Computed values

- DyBi2O4Br (P4/mmm): HSE06 (remark: 4f levels left out) calculated E_gap 2.24 eV
- Ba4Nd4Zn3PtO15 (P63mc): HSE06 (remark: 4f levels left out) calculated E_gap 4.28 eV
- cubic Pb2MgWO6: r2SCAN calculated E_gap 2.81 eV
- monoclinic Li2SnSe3 (Cc, no. 9): r2SCANh calculated E_gap 2.26 eV
- hexagonal Nb4AlC3 (P63/mmc, no. 194): r2SCAN calculated E_gap 0.00 eV [observed: band gap = 0 eV (Ti4AlN3 type, metallic, no gap)]
- Mn3Ni9Ga4 (Pm-3m): r2SCAN calculated E_gap 0.00 eV
- monoclinic Sc2Zr2O7 (C2/m, no. 12): DD-r2SCANH with spin-orbit coupling calculated E_gap 7.07 eV
- monoclinic ordered MgGe0.5Si0.5N2 (Pc, no. 7): r2SCAN calculated E_gap 4.06 eV
- cubic NaPrTe2 (Fd-3m, no. 227): HSE06 (remark: 4f levels left out) calculated E_gap 1.63 eV
- Cu2GaAlTe4 (I-4): HSE06 calculated E_gap 1.63 eV [observed: Cu2GaAlTe4 (alloy, I-42d): band gap = 1.65 eV (film, optical absorption)]
- herzenbergite (SnS): HSE06 calculated E_gap 1.18 eV [observed: band gap = 1.1 eV (herzenbergite, indirect)]
- BaLaGa3O7 (Cmm2): HSE06 calculated E_gap 5.12 eV
- orthorhombic BiMg2VO6 (Pnma, no. 62): DD-RSH-CAM with spin-orbit coupling calculated E_gap 5.59 eV
- calcite-type InBO3: an optimally tuned hybrid with spin-orbit coupling calculated E_gap 5.90 eV [observed: band gap = 5.4 eV (powder)]
- tetragonal La11Sn10 (I4/mmm, no. 139): r2SCAN calculated E_gap 0.00 eV
- monoclinic CuBSeS (Cc, no. 9): HSE06 calculated E_gap 2.37 eV
- trigonal Zr4AsTe5 (P3m1, no. 156): r2SCAN+rVV10 calculated E_gap 0.00 eV
- CdZrN2 (P3m1): G0W0 with spin-orbit coupling calculated E_gap 2.18 eV
- CsPO2N2H4 (P43212): HSE06 calculated E_gap 6.36 eV
- cubic ordered Hg0.25Cd0.75Se (P-43m, no. 215): DD-r2SCANH with spin-orbit coupling calculated E_gap 1.12 eV
- rhombohedral Ca3Nb2O8 (R-3m, no. 166): r2SCAN calculated E_gap 4.85 eV
- orthorhombic Al2O3 (Pbcn, no. 60): HSE06 calculated E_gap 7.57 eV [observed: Al2O3 (α, R-3c): band gap = 8.7 eV (single crystal)]
- orthorhombic AgAsS (Pca21, no. 29): HSE06 calculated E_gap 0.00 eV
- tetragonal Ba4In2Te2Se5 (P4/mbm, no. 127): HSE06 calculated E_gap 2.66 eV
- cristobalite-type BPO4: HSE06 calculated E_gap 9.38 eV
- triclinic YWN2 (P-1, no. 2): HSE06 calculated E_gap 0.47 eV
- CaB2C6 (Fmm2): GW (G₀W₀@r2SCAN) calculated E_gap 1.04 eV
- orthorhombic GeO2 (Fdd2, no. 43): r2SCAN calculated E_gap 4.11 eV [observed: GeO2 (rutile, P42/mnm): band gap = 4.68 eV]
- tetragonal Ba3V2O7 (I4/mmm, no. 139): HSE06 calculated E_gap 2.19 eV
- orthorhombic Y3GaS2 (Immm, no. 71): HSE06 calculated E_gap 0.00 eV
- orthorhombic Bi2TiO5 (Cmc21, no. 36): HSE06 calculated E_gap 3.88 eV
- cubic ZnGa5O8 (F-43m, no. 216): r2SCAN calculated E_gap 0.00 eV